With PBE, we obtain for orthorhombic lanthanum scandate [Pnma] (+1.2% isotropic strain within the (001) plane) a calculated smallest direct gap of 3.996 eV. Measurements on unstrained LaScO3 (Pnma) find a band gap of 6.0 eV (onset of optical conductivity). With HSEsol, we obtain for trigonal Ge2SbAlTe5 [P3m1] a calculated smallest direct gap of 0.703 eV. With HSE06@PBE, we obtain for tetragonal CsKMgSe2 [P-4m2] a calculated smallest direct gap of 2.635 eV. Calculations on tetragonal RbAgO [I4/mmm] with revPBE+D3(BJ) yield a calculated smallest direct gap of 1.598 eV. With PBEsol, we obtain for monoclinic Cs2Pb2Cl3Br3 [Cm] (-0.8% isotropic strain within the (100) plane) a calculated smallest direct gap of 1.483 eV. As measured, unstrained CsPbBr1.5Cl1.5 (alloy, Pnma) has a band gap of 2.6 eV (diffuse reflectance). Calculations on trigonal TiPBr [P3m1] (-1.5% biaxial strain in (0001), no Poisson relaxation) with HSE06 yield a calculated smallest direct gap of 1.954 eV. With PBEsol, we obtain for CuGa5Te8 [P-42m] a calculated smallest direct gap of 0.186 eV. Calculations on tetragonal silica [I4/mmm] (at 3 GPa) with r2SCAN yield a calculated smallest direct gap of 6.050 eV. In the lab, SiO2 (P42/mnm) at ambient pressure shows an optical gap of 8.75 eV (single crystal, 290 K, optical absorption threshold). With GW (G₀W₀@PBE), we obtain for orthorhombic sodium hydroxide (+1.5% isotropic strain within the (001) plane) a calculated smallest direct gap of 5.838 eV. With r2SCAN, we obtain for LuTaO4 [P-4m2] a calculated smallest direct gap of 3.099 eV. Calculations on rhombohedral AlIn3O6 [R3] (same cell size and shape as Ti3AlO6) with PBEsol yield a calculated smallest direct gap of 2.815 eV. With HSE06@PBE, we obtain for monoclinic HZO [P21] a calculated smallest direct gap of 6.248 eV. With HSE06@PBE, we obtain for Na2H2OSe [Pm] a calculated smallest direct gap of 3.901 eV. Calculations on trigonal BeHgZn2S4 [P3m1] with SCAN yield a calculated smallest direct gap of 1.373 eV. With HSE06, we obtain for a two-dimensional (2D) nanosheet of arsenic telluride (+1.5% uniaxial strain along the shortest lattice vector) a calculated smallest direct gap of 1.202 eV. With HSE06, we obtain for In2Al2As2SbP [Pm] (+1% biaxial strain in the (100) plane) a calculated smallest direct gap of 1.016 eV. With WC, we obtain for monoclinic HfZrTi2O8 [C2/m] a calculated smallest direct gap of 2.034 eV. With HSE06@PBE, we obtain for trigonal MgZn2Te3 [P3m1] (-0.8% isotropic strain within the (11-20) plane) a calculated smallest direct gap of 2.119 eV. With PBE, we obtain for rhombohedral CuSbC2O6 [R-3] a calculated smallest direct gap of 0.928 eV. Calculations on trigonal Al3NP2 [P3m1] (+1.5% isotropic strain within the (0001) plane) with LDA yield a calculated smallest direct gap of 0.174 eV. With WC, we obtain for orthorhombic GaAl2N3 [Cmc21] a calculated smallest direct gap of 3.349 eV. Measurements on GaAl2N3 (alloy, P63mc) find a band gap of 4.87 eV (film, optical transmittance and reflectance). With PBEsol+D3, we obtain for Janus SnSSe [P3m1] (+1.2% uniaxial deformation along [11-20]) a calculated smallest direct gap of 0.754 eV. Calculations on trigonal Cd6SeS2Te3 [P31m] with HSE06 yield a calculated smallest direct gap of 0.945 eV. With HSE06@PBE, we obtain for In3Al5Sb8 [Cm] a calculated smallest direct gap of 1.423 eV. Calculations on hexagonal cadmium fluoride [P6222] with PBEsol+D3(BJ) (remark: doubtful: it relaxed to a cell whose proportions differ from the given one's by over 8%) yield a calculated smallest direct gap of 3.677 eV. Experiment gives CdF2 (Fm-3m) a smallest direct gap of 8.7 eV. With HSE06, we obtain for HfAsI [P3m1] (+2% biaxial strain in the (0001) plane) (remark: doubtful: the step to a band edge, which was taken from another method's bands, may not hold here) a calculated smallest direct gap of 2.489 eV. Calculations on γ-InSe [R3m] (+2% uniaxial strain along [0001]) with optB88-vdW yield a calculated smallest direct gap of 0.249 eV. As measured, unstrained InSe (rhombohedral, R3m) has a smallest direct gap of 1.35 eV. Calculations on orthorhombic CdZnF4 [Cmmm] (-3% uniaxial deformation along [100]) with GW (G₀W₀@PBE) yield a calculated smallest direct gap of 6.149 eV. With SCAN, we obtain for trigonal Ba3SrNb2O9 [P-3m1] (+1.5% isotropic strain within the (0001) plane) a calculated smallest direct gap of 3.264 eV. With HSE06@PBE, we obtain for rhombohedral MgZnO2 [R3m] (-0.8% isotropic strain within the (0001) plane) a calculated smallest direct gap of 3.479 eV. Experiment gives MgZnO2 (alloy, P63mc) a band gap of 4.5 eV (film). Calculations on GeSi4C5 [P3m1] with GFN1-xTB (tight binding) yield a calculated smallest direct gap of 3.178 eV. With PBEsol0, we obtain for ScInN2 [R-3m] (+1.5% uniaxial strain along [0001]) a calculated smallest direct gap of 3.957 eV.